Computed values

Calculations on CdHgSSe in P3m1 (+2% biaxial strain in the (0001) plane) with LDA (remark: without LO-TO splitting) yield a top zone-centre optical mode of 251 1/cm. Measurements on Si0.5Ge0.5 (diamond-type random alloy, Fd-3m) find a highest zone-centre phonon of 490 cm⁻¹ (film, 300 K, Raman scattering). Calculations on zincblende SiGe with PET-MAD-S 1.6 (machine-learned potential) (remark: without LO-TO splitting) yield a top zone-centre optical mode of 411 1/cm. With EAM (force field), we obtain for L12 PdAu3 in Pm-3m (uniaxial strain ε = +3% along [001]) (remark: without LO-TO splitting) a top zone-centre optical mode of 146 1/cm. With SevenNet-l3i5 (machine-learned potential), we obtain for In4Al3GaS12 in R3 (remark: without LO-TO splitting) a top zone-centre optical mode of 346 1/cm. Calculations on SnSiGe2 in P3m1 (+2% biaxial strain in the (0001) plane) with PET-OMAD-S (machine-learned potential) (remark: without LO-TO splitting) yield a top zone-centre optical mode of 332 1/cm. Calculations on K2SrCdSb2 in Pmc21 with GGA-PBEsol (remark: without LO-TO splitting) yield a top zone-centre optical mode of 152 1/cm. Calculations on Hg2SSe in P3m1 ((0001) plane strained biaxially by +2.4%) with GGA-PBEsol (remark: without LO-TO splitting) yield a top zone-centre optical mode of 235 1/cm. Calculations on Ge2SnTiO6 in P4mm with GGA-PBEsol (remark: without LO-TO splitting) yield a top zone-centre optical mode of 868 1/cm.